{"formula": "In4Te2SeS", "sg": "P3m1", "xc": "PET-OMAD-S+D3(BJ) (machine-learned potential)", "lowest optical phonon at the zone centre (negative if imaginary) [cm⁻¹]": 21.83}
{"formula": "Pt3Zn3AlSn", "sg": "Amm2", "xc": "PBEsol", "density of states within about 0.2 eV of the Fermi level [states/eV per atom]": 0.296}
{"formula": "GaBNAs", "sg": "Pmn2_1", "case": "on the lattice of GaBNP", "xc": "r2SCAN", "mean distance to the nearest neighbour [Å]": 1.759, "mean distance from the As site to its 3 nearest neighbours [Å]": 2.023}
{"formula": "BiAsN2F2", "sg": "C2/c", "case": "+4.5% shear strain between [001] and [010]", "xc": "PBE+D3(BJ)", "mean distance to the nearest neighbour [Å]": 1.833, "shortest distance from As to its first shell of neighbours [Å]": 1.730, "longest distance from As to its first shell of neighbours [Å]": 1.802}
{"formula": "ZnTe", "sg": "F-43m", "xc": "r2SCAN", "density [g/cm³]": 5.605, "mean distance to the nearest neighbour [Å]": 2.648, "lattice constant a [Å]": 6.115, "mean distance from the Te site to its 4 nearest neighbours [Å]": 2.648, "expt.": "density = 5.6 g/cm³, a = 6.104 Å (300 K)"}
{"formula": "CuSrLaTeO6", "sg": "F-43m", "xc": "SevenNet-0 (machine-learned potential)", "lowest optical phonon at the zone centre (negative if imaginary) [cm⁻¹]": -214.3}
{"formula": "Al5P3As2", "sg": "R3m", "xc": "revPBE+D3(BJ)", "remark": "doubtful: it includes the strain energy of another functional's geometry", "energy of formation [eV/atom]": -0.4}
{"formula": "AgCuIn", "sg": "Imma", "xc": "PBE", "remark": "doubtful: it includes the strain energy of another functional's geometry", "energy of formation [eV/atom]": 0.1}
{"formula": "InGaO3", "sg": "R-3", "case": "+1% uniaxial strain along [1-100]", "xc": "PET-OMat-S (machine-learned potential)", "volume [Å³/atom]": 12, "expt.": "unstrained InGaO3 (P63/mmc): volume = 11.42 Å³/atom (diffraction)"}
{"formula": "FeNiP2Br2", "sg": "Pm", "case": "-1.2% biaxial strain in the (001) plane", "xc": "PBEsol", "density of states within about 0.2 eV of the Fermi level [states/eV per atom]": 0.539, "energy relative to the unstrained cell [meV/atom]": 2.208, "mean in-plane stress, positive in tension [GPa]": -1.679}
{"formula": "LuPtIn2", "sg": "P4/mmm", "xc": "PET-OMat-S (machine-learned potential)", "volume [Å³/atom]": 21}
{"formula": "LiLa2FeO6", "sg": "R-3", "case": "+2.4% biaxial strain in the (0001) plane", "xc": "PBEsol", "net moment [μB/atom]": 0.3}
{"formula": "InGaSe3", "sg": "R32", "xc": "r2SCAN+SOC", "volume [Å³/atom]": 24}
{"formula": "WS2", "sg": "P6_3/mmc", "case": "-1.2% biaxial strain in the (0001) plane", "xc": "PBE+D3(BJ)", "lattice constant a [Å]": 3.116, "lattice constant c [Å]": 12.18, "density [g/cm³]": 8.042, "mean distance to the nearest neighbour [Å]": 2.400, "shortest distance from S to its first shell of neighbours [Å]": 2.400, "longest distance from S to its first shell of neighbours [Å]": 2.400, "expt.": "unstrained WS2 (P63/mmc): a = 3.159 Å (synchrotron powder XRD); unstrained WS2 (molybdenite, P63/mmc): density = 7.7325 g/cm³ (299 K, X-ray diffraction)"}
{"formula": "MgCd2S3", "sg": "P63mc", "case": "-1% biaxial strain in the (10-10) plane", "xc": "r2SCAN", "volume [Å³/atom]": 24}
{"formula": "YNi2B2Ge", "sg": "I4/mmm", "xc": "PBEsol", "computed band gap [eV]": 0.0}
{"formula": "In4P2AsSb", "sg": "P-4m2", "case": "+0.75% biaxial strain in the (001) plane", "xc": "MACE-MPA-0 (machine-learned potential)", "lowest optical phonon at the zone centre (negative if imaginary) [cm⁻¹]": 47.15}
{"formula": "Ga3PAs2", "sg": "P3m1", "xc": "PBEsol", "computed band gap [eV]": 0.8}
{"formula": "Y2Ti2O5Se2", "sg": "I4/mmm", "case": "at 4 GPa", "xc": "HSE06", "computed band gap [eV]": 1.2}
{"formula": "MgZrRuIn", "sg": "P4mm", "case": "+1.5% uniaxial strain along [110]", "xc": "PET-MAD-S 1.6 (machine-learned potential)", "volume [Å³/atom]": 19}
{"formula": "TiWCS", "sg": "P-6m2", "xc": "PET-OMat-S (machine-learned potential)", "elastic constant C44 [GPa]": 70.36}
{"formula": "TiTaSi4", "sg": "P21/m", "case": "+1% biaxial strain in the (001) plane", "xc": "WC", "density of states within about 0.4 eV of the Fermi level [states/eV per atom]": 0.407}
{"formula": "TiRuIrAl", "sg": "P4mm", "case": "+3.6% biaxial strain in the (110) plane, other dimensions held", "xc": "PBE", "energy relative to the unstrained cell [meV/atom]": 53.78, "mean in-plane stress, positive in tension [GPa]": 15.41}
{"formula": "CoMo", "sg": "Pm-3m", "xc": "PBE", "volume [Å³/atom]": 14}
{"formula": "NbTe2", "case": "freestanding sheet", "xc": "SevenNet-l3i5 (machine-learned potential)", "remark": "without LO-TO splitting", "top optical phonon [cm-1]": 187}
{"formula": "CdHgCo4O8", "sg": "F-43m", "xc": "CHGNet 0.3.0 (machine-learned potential)", "shear modulus (Hill average) [GPa]": 17.43, "Young's modulus (Hill average) [GPa]": 48.56, "elastic constant C11 [GPa]": 88.66, "elastic constant C12 [GPa]": 69.37, "elastic constant C44 [GPa]": 25.87, "Poisson's ratio (Hill average)": 0.393}
{"formula": "MnCl2", "sg": "C2/m", "case": "+0.75% shear strain between [100] and [010]", "xc": "rev-vdW-DF2", "largest spin moment on one atom [μB]": 4.401, "energy relative to the unstrained cell [meV/atom]": 0.075, "shear stress [GPa]": 0.143}
{"formula": "Li2SbNbO6", "sg": "R3", "xc": "PBE", "density [g/cm³]": 5.019, "mean distance to the nearest neighbour [Å]": 1.976, "lattice constant a [Å]": 5.187, "lattice constant c [Å]": 13.82, "mean distance from the Sb site to its 6 nearest neighbours [Å]": 2.008}
{"formula": "Ni2AgInBi", "sg": "P3m1", "xc": "LAK", "density of states within about 0.2 eV of the Fermi level [states/eV per atom]": 0.343}
{"formula": "PtRu2GaAl2", "sg": "Cmmm", "case": "at 7.5 GPa", "xc": "PBE+SOC", "computed band gap [eV]": 0.0}
{"formula": "LiCuIn2Se4", "sg": "I-4", "case": "-1.2% biaxial strain in the (001) plane", "xc": "PBE", "volume [Å³/atom]": 26}
{"formula": "In3Al2P2As3", "sg": "R3m", "xc": "LDA", "energy of formation [eV/atom]": -0.3}